{"compound": "NbF4 (niobium tetrafluoride)", "space_group": "I4/mmm", "method": "r2SCAN+rVV10", "V/N [Å³ per atom]": 12.9}
{"compound": "sodium scandium bismuth oxide NaSc2BiO6", "space_group": "R3", "method": "revPBE0+SOC", "bulk modulus B [GPa]": 122}
{"compound": "cesium sodium cadmium sulfide CsNaCdS2", "space_group": "I-4m2", "method": "LDA+U", "V/N [Å³ per atom]": 25.5}
{"compound": "K3AgBr3I", "space_group": "Cm", "method": "DFT-HSE06", "remark": "without LO-TO splitting", "maximum zone-center phonon frequency (no LO-TO splitting) [1/cm]": 148}
{"compound": "Ru2SrGeAs", "space_group": "I4mm", "system": "+2% (001) biaxial strain", "method": "PET-OMat-S (machine-learned potential)", "elastic strain energy [meV/atom]": 10.96, "mean biaxial stress (tension positive) [GPa]": 4.417}
{"compound": "La2Co4B2SiGe", "space_group": "Amm2", "method": "r2SCAN+rVV10", "enthalpy of formation [eV atom⁻¹]": -0.47}
{"compound": "ordered Mg0.2Zn0.8S", "space_group": "R3m", "method": "PET-OMAD-S+D3(BJ) (machine-learned potential)", "minimum optical phonon frequency ω_min at the Γ point (imaginary modes negative) [1/cm]": 40.94, "mean κ_lat (T = 300 K) [W/m·K]": 19.18, "κph(300 K) perpendicular to the c axis [W/m·K]": 21.49, "lattice thermal conductivity in the c direction at 300 K [W/m·K]": 14.54, "mean phonon thermal conductivity κph at 300 K, excluding phonon-isotope scattering [W/m·K]": 20.54}
{"compound": "Sn3NO4F3", "space_group": "R3", "method": "DFT-r2SCAN", "remark": "doubtful: two programs disagree under PBEsol", "V/N [Å³ per atom]": 17.5}
{"compound": "intermetallic NaAuZn2Sn", "space_group": "I4mm", "method": "DFT-r2SCAN", "V/N [Å³ per atom]": 20.6}
{"compound": "famatinite Cu3SbS4", "space_group": "I-42m", "lab value": "volume 19.55 Å³/atom (diffraction)", "method": "PET-OMAD-S (machine-learned potential)", "V/N [Å³ per atom]": 18.9}
{"compound": "cadmium iron copper oxide Cd3FeCu2O6", "space_group": "C2/m", "method": "HSE12s", "remark": "doubtful", "V/N [Å³ per atom]": 11.6}
{"compound": "ilmenite-type zinc metasilicate", "lab value": "ZnSiO3 (C2/c): volume 11.05 Å³/atom (diffraction)", "method": "rev-vdW-DF2", "V/N [Å³ per atom]": 9.2}
{"compound": "intermetallic TaCu2Al3", "space_group": "P4/mmm", "method": "PET-OMat-S (machine-learned potential)", "V/N [Å³ per atom]": 14.4}
{"compound": "BaTiS3 (barium titanium sulfide)", "space_group": "R-3c", "method": "MACE-MPA-0 (machine-learned potential)", "remark": "doubtful: the cell is unstable against strain in DFT", "elastic stiffness c11 [GPa]": 62.45, "elastic stiffness c12 [GPa]": 93.47, "elastic stiffness c13 [GPa]": 47.59, "elastic stiffness c33 [GPa]": 99.41, "elastic stiffness c44 [GPa]": 18.45}
{"compound": "silver magnesium gallium oxide AgMg2GaO4", "space_group": "I-42m", "system": "+2.25% shear, axes [001] and [100]", "method": "DFT-PBEsol", "elastic strain energy [meV/atom]": 0.995, "shear stress component [GPa]": 1.124}
{"compound": "ordered SnSe0.5S1.5", "space_group": "R-3m", "method": "DFT-PBEsol", "remark": "doubtful", "average electronic part of the relative permittivity": 8.021, "polarization-averaged long-wavelength refractive index": 2.832}
{"compound": "intermetallic Ca2MgRh2", "space_group": "Immm", "method": "DFT-HSE06", "minimum optical phonon frequency ω_min at the Γ point (imaginary modes negative) [1/cm]": 88.28}
{"compound": "intermetallic NbCuNi6", "space_group": "Cmmm", "system": "biaxially strained by -3% in the (001) plane, cell otherwise fixed", "method": "DFT-r2SCAN", "mean nearest-neighbor separation [angstrom]": 2.442, "shortest center-to-vertex distance in the Nb coordination polyhedron [angstrom]": 2.473, "maximum first-shell bond length around niobium [angstrom]": 2.552}
{"compound": "vanadium tungsten oxide VWO2", "space_group": "R-3m", "method": "SevenNet-l3i5 (machine-learned potential)", "V/N [Å³ per atom]": 10.5}
{"compound": "PbLaO2Br", "space_group": "I4mm", "system": "+1% (001) biaxial strain", "method": "r2SCANh", "calculated energy gap [eV]": 3.93}
{"compound": "Hf2ZrS3Se3", "space_group": "P3m1", "method": "HSE06+D3(BJ)", "enthalpy of formation [eV atom⁻¹]": -1.70}
{"compound": "intermetallic TaW5Nb2", "space_group": "I4/mmm", "method": "PET-OMat-S (machine-learned potential)", "V/N [Å³ per atom]": 16.9}
{"compound": "Cd4RhCu", "space_group": "I422", "method": "DFT-HSE06", "remark": "doubtful", "V/N [Å³ per atom]": 20.9}
{"compound": "KBC", "space_group": "P63/mmc", "method": "DFT-r2SCAN", "effective mass of electrons [m_0]": 0.30}